{"compound": "MnAuNi", "space_group": "I4mm", "method": "HSE06", "remark": "not the ground state", "lowest Γ-point phonon frequency excluding acoustic modes (imaginary reported as negative) [cm^-1]": 133.8}
{"compound": "LaS2", "space_group": "Pma2, #28", "method": "PBEsol", "mean atomic volume [Å^3/atom]": 22, "experiment": "LaS2 (Pnma): volume = 22.93 Å³/atom (diffraction)"}
{"compound": "Zr6GaZn", "space_group": "P-6m2", "method": "r²SCAN", "formation energy from the elements [eV per atom]": -0.2}
{"compound": "AlB2-type YSi2", "system": "uniaxially strained by +1.2% along [1-100]", "method": "HSE06", "lowest Γ-point phonon frequency excluding acoustic modes (imaginary reported as negative) [cm^-1]": 108.5}
{"compound": "In2Al3N4Sb", "space_group": "R3m, #160", "method": "SevenNet-l3i5 (machine-learned potential)", "remark": "doubtful: it relaxed to a cell whose proportions differ from the given one's by over 8%", "mean atomic volume [Å^3/atom]": 15}
{"compound": "Z-phase TaCrN", "system": "+1.5% equibiaxial strain in (001), other strain components zero", "method": "r²SCAN", "N(E) within ~0.2 eV of EF [states/eV per atom]": 0.367, "energy relative to the unstrained structure [meV per atom]": 13.27, "average of the two in-plane principal stresses (tension taken as positive) [GPa]": 12.26}
{"compound": "Sc2SiTe", "space_group": "R-3m, #166", "method": "r²SCAN", "N(E) within ~0.2 eV of EF [states/eV per atom]": 0.157, "average Fermi velocity [10⁵ m/s]": 5.684}
{"compound": "Mg2AgAlS4", "space_group": "I-42m, #121", "method": "PBEsol", "mean atomic volume [Å^3/atom]": 22}
{"compound": "Sc2GeSe4", "space_group": "C2/m, #12", "method": "LDA", "remark": "doubtful: the gap is so narrow that the bands may be inverted", "electron band mass [m₀]": 0.32}
{"compound": "Sn2GeSi9", "space_group": "P3m1, #156", "system": "uniaxially strained by +2.4% along [0001]", "method": "LDA", "N(E) within ~0.4 eV of EF [states/eV per atom]": 0.141}
{"compound": "Hf2PTe2", "space_group": "C2/m, #12", "method": "rVV10", "mean atomic volume [Å^3/atom]": 25}
{"compound": "Zr3NiO", "space_group": "Cmcm, #63", "method": "r²SCAN", "calculated energy gap [eV]": 0.0}
{"compound": "Sn3SeS5", "space_group": "R3", "method": "r²SCAN", "harmonic average of the effective mass of holes over crystal directions [m₀]": 1.047}
{"compound": "C15 Laves phase BaPt2", "method": "PBEsol", "remark": "doubtful: two programs disagree under PBEsol", "electron-phonon resistivity at 300 K [micro-ohm cm]": 26}
{"compound": "RbCsAgAu3P2", "space_group": "Cm", "method": "PBEsol", "harmonic average of the effective mass of holes over crystal directions [m₀]": 0.268, "Hill-averaged shear modulus GH [GPa]": 5.48, "VRH-averaged elastic modulus E [GPa]": 15.60, "ω_max(Γ) of the simulation cell [cm^-1]": 447.3, "alloy formation enthalpy from the I-4m2 parent compounds RbCsAu4P2 and RbCsAg4P2 [meV per atom]": -3.617, "νH": 0.423}
{"compound": "InBSb2", "space_group": "R3m, #160", "method": "r²SCAN+SOC", "formation energy from the elements [eV per atom]": 0.3}
{"compound": "Rb4AuBr3", "space_group": "Cmmm", "method": "PBEsol", "formation energy from the elements [eV per atom]": -1.4}
{"compound": "ordered In0.2Ga0.2Al0.6N", "space_group": "R3m, #160", "method": "PBEsol", "remark": "doubtful", "mean electronic dielectric constant ε∞": 5.600, "mean long-wavelength refractive index": 2.366}
{"compound": "ordered Sn0.5Ge0.25Si0.25O2", "space_group": "C2/m, #12", "method": "PBEsol", "remark": "without LO-TO splitting", "highest optical phonon frequency at Γ [cm^-1]": 800}
{"compound": "SnPb5SiC", "space_group": "I-4", "method": "r²SCAN+SOC", "remark": "doubtful: it includes the strain energy of another functional's geometry", "formation energy from the elements [eV per atom]": 0.6}
{"compound": "Ag8SF6", "space_group": "R-3, #148", "system": "+1.5% equibiaxial strain in (10-10), other strain components zero", "method": "r²SCAN", "remark": "without LO-TO splitting", "highest optical phonon frequency at Γ [cm^-1]": 338}
{"compound": "WSi3C4", "space_group": "Amm2, #38", "system": "(001) plane strained biaxially by -3%", "method": "MACE-MPA-0 (machine-learned potential)", "remark": "without LO-TO splitting", "highest optical phonon frequency at Γ [cm^-1]": 746}
{"compound": "Zr2S", "space_group": "P-3m1", "method": "optPBE-vdW", "mean atomic volume [Å^3/atom]": 21}
{"compound": "Cs2Zn2SnTe4", "space_group": "C2/m, #12", "system": "keeping the Cs2Cd2SnTe4 lattice", "method": "HSE06", "calculated minimum direct band gap [eV]": 1.539}